DFT results

Within PBEsol, TiV$_2$Mn in Fm$\bar{3}$m, no. 225 is found to have a volume per atom of 12.7 Å³/atom.
BaSrO$_4$ in C2/m, no. 12 was studied in SevenNet-0 (machine-learned potential), where its volume per atom equals 16.4 Å³/atom.
Within HSE06, Rb$_2$MgIBr$_3$ in Immm, no. 71 (at 6 GPa) is found to have a volume per atom of 30.7 Å³/atom.
Within PBEsol, wolframite-type InVO4 in P2/c is found to have a volume per atom of 11.0 Å³/atom. Experiment gives InVO4 (Cmcm) a volume of 13.53 Å³/atom (diffraction).
Within rev-vdW-DF2, SiSSe in I$\bar{4}$m2, no. 119 is found to have a volume per atom of 23.0 Å³/atom.
Within r2SCAN, NiCdF$_6$ in R$\bar{3}$, no. 148 (-2% uniaxial strain along [0001]) is found to have a volume per atom of 12.2 Å³/atom.
Within PBEsol, MgMnCoPt in F$\bar{4}$3m, no. 216 is found to have a volume per atom of 13.3 Å³/atom.
Co$_2$Ge in Pnma, no. 62 (+1.6% uniaxial strain along [010]) was studied in PBEsol, where its volume per atom equals 11.2 Å³/atom.
NO$_2$ in P$\bar{1}$, no. 2 (at 6 GPa) was studied in rVV10, where its volume per atom equals 10.4 Å³/atom. Experiment gives NO2 (P21/c) at ambient pressure a volume of 13.54 Å³/atom (228 K, diffraction).
Within PBEsol, MgZnSn in P63/mmc is found to have a volume per atom of 20.2 Å³/atom.
NiAlF$_6$ in R$\bar{3}$, no. 148 was studied in PBEsol (remark: doubtful), where its volume per atom equals 10.7 Å³/atom.
Within PET-OMat-S+D3(BJ) (machine-learned potential), SbNS$_2$F$_6$ in C2/m, no. 12 (at 4 GPa) is found to have a volume per atom of 14.4 Å³/atom.
Ni$_5$In$_2$ in Cccm, no. 66 was studied in PET-OMat-S (machine-learned potential), where its volume per atom equals 13.6 Å³/atom.
HfTiSe$_2$Te$_2$ in P3m1, no. 156 (at 1.5 GPa) was studied in r²SCAN+rVV10, where its volume per atom equals 25.4 Å³/atom.
Within GFN1-xTB (tight binding), Al$_4$PAs$_3$ in Amm2, no. 38 is found to have a volume per atom of 21.5 Å³/atom.
V2Cr2Al5 in Immm (+2% biaxial strain in the (001) plane) was studied in PET-OMat-S (machine-learned potential), where its volume per atom equals 14.6 Å³/atom.